At the r2SCAN level, Ca substituting for In in AgInSe2 (space group R-3m) (14.3% Ca) shows a calculated widest gap in the density of states around E_F of 0.226 eV and a calculated energy separation between the highest filled and lowest empty states of 0.000 eV. When undoped AgInSe2 (I-42d) is measured, the band gap is 1.2 eV (powder, optical band gap).

According to TASK, stannite-type Cu2CdGeTe4 has a calculated widest gap in the density of states around E_F of 0.635 eV and a calculated energy separation between the highest filled and lowest empty states of 0.389 eV.